Formula & Symmetry & Case & Functional & Remark & Result & observed \\
\hline
TiZr2Al & R-3m & -0.8% uniaxial deformation along [11-20] & EAM (force field) & - & volume per atom 20.5 Å3/atom & - \\
Na2LiFeF6 & P-3m1 & - & DFT-PBE & doubtful & calculated band-gap energy 1.61 eV & - \\
PbHgSeTe & R3m & - & DFT-PBEsol & doubtful: it includes the strain energy of another functional's geometry & formation enthalpy -0.20 eV atom⁻¹ & - \\
InGa3Se4 & P3m1 & +0.75% uniaxial deformation along [11-20] & PBE0@PBE & - & calculated E_g^dir 1.845 eV & - \\
wurtzite AlSb & P6_3mc & - & SevenNet-0 (machine-learned potential) & - & single-crystal elastic constant C44 16.20 GPa & - \\
NbVO5 & Cm & -3.6% biaxial strain in the (001) plane, other dimensions held & mBJ & - & electron effective mass m* 2.07 m0 & - \\
Cd4SSeTe2 & P3m1 & - & GW (G₀W₀@PBE) & - & calculated band-gap energy 0.71 eV & - \\
SnSiO4 & C2 & at 3 GPa & DFT-PBE & - & first-shell Si bond distance (max.) 1.642 Å; dilatation ΔV/V -13.14 % & - \\
Ag3In3SnSb & Pm & -2.4% biaxial strain parallel to (010) & DFT (r2SCAN) & - & first-shell Sb bond distance (max.) 2.950 Å; ε_zz (z normal to the (010) plane) 3.376 % & - \\
FeCo2 & R3m & +1.5% biaxial strain parallel to (10-10) & DFT-PBEsol & - & average DOS within approximately ±0.2 eV of the Fermi level 1.049 states/eV per atom; largest local magnetic moment (spin contribution) 2.741 Bohr magnetons; average in-plane stress (tensile positive) 4.806 GPa & - \\
In2AlN2As & P3m1 & - & DFT (r2SCAN) & - & min. optical phonon freq. at Γ (imag. as negative) 30.88 1/cm & - \\
Hf2Pt3S2Se8 & P-3m1 & - & r2SCAN+rVV10 & - & average DOS within approximately ±0.4 eV of the Fermi level 0.107 states/eV per atom & - \\
LiCu2P2 & I4/mmm & +2.4% uniaxial deformation along [001] & LAK & - & average DOS within approximately ±0.2 eV of the Fermi level 0.191 states/eV per atom & - \\
YSc2In2N5 & Imm2 & -0.5% uniaxial deformation along [100] & SevenNet-l3i5 (machine-learned potential) & - & strain energy 0.261 meV/atom; σ_uniaxial (tensile > 0) -1.310 GPa & - \\
Sm2YCdZn4 & R-3m & -1% uniaxial deformation along [0001] & DFT (LDA) & - & mean transverse strain ε_trans 0.195 % & - \\
TiW2NbC4 & Pmm2 & - & MACE-MPA-0 (machine-learned potential) & - & min. optical phonon freq. at Γ (imag. as negative) 134.0 1/cm & - \\
Fe2PBr & P4mm & spin polarization neglected & PBE+D3(BJ) & - & unit-cell parameter a 3.662 Å; c-axis lattice parameter 5.043 Å; ρ 5.465 g/cc; mean NN distance 2.208 Å & - \\
Ta2MoVC4 & R-3m & - & revPBE & doubtful: it includes the strain energy of another functional's geometry & formation enthalpy -0.42 eV atom⁻¹ & - \\
TiVGe4 & F222 & +1.6% uniaxial strain along [100], other dimensions held & DFT-PBE & - & average DOS within approximately ±0.2 eV of the Fermi level 0.471 states/eV per atom; strain energy 2.419 meV/atom; σ_uniaxial (tensile > 0) 3.132 GPa & - \\
SnMoO5 & I4mm & external pressure of 1.5 GPa & DFT-PBE & - & volume per atom 18.7 Å3/atom & - \\
half-Heusler MnPdSb & F-43m & antiferromagnetic order between adjacent (001) planes & SCAN & - & net spin moment 0.00 μB/atom & MnPdSb (F-43m): net moment = 1.32 μB/atom \\
Co3Cu & P-6m2 & - & DFT (r2SCAN) & - & net spin moment 1.34 μB/atom & - \\
Hg2MgZn3Se6 & P1 & ordered, space group P1, 50% unlike pairs & PET-MAD-S 1.6 (machine-learned potential) & - & volume per atom 25.4 Å3/atom & - \\
BaNCOCl & P2_1/m & - & DFT-PBEsol & - & electron effective mass m* 0.75 m0 & - \\